Ga2Zr5C3 in R-3m, no. 166, (0001) surface plane by r2SCAN => surface formation energy 2.0 J/m2
Mg3NiGa3 in C2/m, (20-1) surface, no spin by r2SCAN => surface formation energy 0.8 J/m2
lithium zinc thiophosphate in I-4, no. 82 by HSE06 => computed energy band gap 3.9 eV [lab value: optical gap = 3.38 eV (at an unstated temperature)]
Cd3Te2Se in Cc by HSE06 with spin-orbit coupling => relative weight of the Rashba component in the HSE06 conduction-band-edge spin texture 0.00 %, ΔE_valley (VBM, HSE06) 0.000 meV, offset of the smallest direct gap above the band gap from the HSE06 hybrid functional with spin-orbit interaction 0.00 eV
ReZrSi in P-62m, no. 189, (10-11) surface plane by r2SCAN => surface formation energy 2.9 J/m2
Ga2CuTi in P4/mmm, no. 123 by r2SCAN => enthalpy of formation -0.3 eV atom⁻¹
LaAuZnAs2 in P3m1 by r2SCAN+rVV10 => enthalpy of formation -0.8 eV atom⁻¹
LaNaSb in P63/mmc, no. 194 by r2SCAN => lowest antisite pair formation energy 0.33 eV
tetragonal double perovskite GaSr2SbO6, (110) surface plane by r2SCAN => surface formation energy 1.4 J/m2
CoZr2P in P21/m, no. 11 by r2SCAN => magnetization M 0.0 μB/atom
Ga2Zr2Mg in P4/mbm, no. 127 by r2SCAN => modulus of rigidity (G) 69 GPa, Young's modulus 171 GPa
ReZn7Hg24Se32 in I-42m, no. 121 by r2SCAN+rVV10 => bulk modulus K 56 GPa